Relaxed structures from a DFT study of Y on Sb's site in Sb2S3 (Pnma)

They can include metastable forms and reference structures, such as a clean host or a free molecule. Learned potentials proposed many of the starting structures, and made any amorphous part.

A periodic cell (S36Sb23Y, charge -1, net moment 1 μB), relaxed in DD-RSH-CAM:
60
Lattice="0 0 -11.2231 0 -11.4668 0 -11.522 0 0" pbc="T T T"
Y -0.053 -10.554 -10.982
Sb -9.696 -7.012 -10.593
Sb -1.838 -7.018 -10.584
S -10.031 -1.238 -10.413
Sb -5.756 -6.879 -10.346
S -5.723 -1.364 -10.198
S -1.936 -1.389 -10.167
S -9.629 -9.225 -9.494
S -5.777 -9.155 -9.465
S -1.928 -9.214 -9.47
Sb -0.027 -2.512 -9.003
Sb -7.485 -2.583 -8.927
Sb -3.902 -2.455 -8.908
S -0.001 -6.306 -8.783
S -7.681 -6.251 -8.729
S -3.846 -6.268 -8.714
S -11.516 -0.574 -7.362
S -7.584 -0.613 -7.345
S -3.865 -0.53 -7.321
Sb -11.51 -8.232 -7.186
Sb -7.664 -8.211 -7.207
Sb -3.84 -8.23 -7.186
S -9.547 -3.475 -6.595
S -1.928 -3.454 -6.574
S -5.687 -3.466 -6.484
S -9.599 -7.157 -5.937
S -5.746 -7.183 -5.889
S -1.895 -7.166 -5.932
Sb -9.558 -1.216 -5.665
Sb -5.745 -1.19 -5.565
Sb -1.876 -1.212 -5.606
Sb -11.483 -4.559 -4.851
Sb -7.671 -4.555 -4.816
Sb -3.825 -4.554 -4.835
S -0.018 -10.064 -4.527
S -7.7 -10.007 -4.545
S -3.854 -10.008 -4.539
S -11.494 -2.286 -3.916
S -7.678 -2.305 -3.845
S -3.781 -2.332 -3.789
Sb -5.783 -8.941 -3.296
Sb -9.624 -8.995 -3.239
Sb -1.929 -9.03 -3.223
S -9.595 -5.167 -3.093
S -5.747 -5.199 -3.073
S -1.846 -5.203 -3.091
S -5.78 -10.937 -1.77
S -9.623 -10.962 -1.727
S -1.961 -11.01 -1.711
Sb -9.614 -3.162 -1.552
Sb -5.725 -3.189 -1.611
Sb -1.885 -3.218 -1.609
S -7.708 -8.067 -1.025
S -3.838 -8.059 -1.021
S -0.007 -8.067 -0.943
S -11.483 -4.298 -0.275
S -7.675 -4.203 -0.305
S -3.801 -4.241 -0.318
Sb -3.886 -10.298 -0.057
Sb -7.738 -10.303 -0.049

A periodic cell (S36Sb23Y, charge -2), relaxed in DD-RSH-CAM:
60
Lattice="0 0 -11.2231 0 -11.4668 0 -11.522 0 0" pbc="T T T"
Y -0.008 -10.629 -10.997
Sb -9.701 -6.993 -10.633
Sb -1.821 -6.99 -10.609
Sb -5.747 -6.858 -10.377
S -5.759 -1.229 -10.351
S -9.803 -1.187 -10.321
S -1.748 -1.192 -10.262
S -9.607 -9.192 -9.521
S -1.911 -9.195 -9.512
S -5.765 -9.13 -9.489
Sb -7.245 -2.773 -9.122
Sb -4.293 -2.754 -9.055
Sb -11.515 -2.424 -9.122
S -11.514 -6.292 -8.805
S -7.674 -6.235 -8.754
S -3.831 -6.263 -8.737
S -7.572 -0.722 -7.321
S -3.99 -0.722 -7.31
S -11.499 -0.568 -7.305
Sb -11.501 -8.225 -7.216
Sb -7.659 -8.2 -7.226
Sb -3.832 -8.233 -7.209
S -9.571 -3.55 -6.47
S -1.922 -3.541 -6.511
S -5.773 -3.548 -6.262
S -1.887 -7.155 -5.969
S -9.597 -7.139 -5.964
S -5.735 -7.165 -5.928
Sb -1.97 -1.27 -5.658
Sb -9.574 -1.242 -5.688
Sb -5.786 -1.182 -5.574
Sb -0.002 -4.551 -4.778
Sb -7.705 -4.598 -4.721
Sb -3.826 -4.597 -4.726
S -7.703 -9.957 -4.573
S -3.847 -9.971 -4.574
S -0.018 -10.023 -4.549
S -0.007 -2.298 -3.822
S -7.735 -2.382 -3.684
S -3.768 -2.355 -3.735
Sb -9.633 -8.961 -3.259
Sb -1.926 -8.97 -3.264
Sb -5.78 -8.905 -3.32
S -9.647 -5.202 -2.952
S -5.73 -5.247 -2.982
S -1.879 -5.203 -2.96
S -1.943 -10.95 -1.767
S -9.596 -10.945 -1.771
S -5.763 -10.897 -1.811
Sb -5.736 -3.154 -1.661
Sb -9.621 -3.13 -1.58
Sb -1.888 -3.154 -1.539
S -7.694 -8.024 -1.056
S 0 -8.077 -0.951
S -3.829 -8.025 -1.046
S -7.622 -4.192 -0.285
S -3.854 -4.21 -0.257
S -11.518 -4.235 -0.209
Sb -7.714 -10.267 -0.084
Sb -3.826 -10.27 -0.088
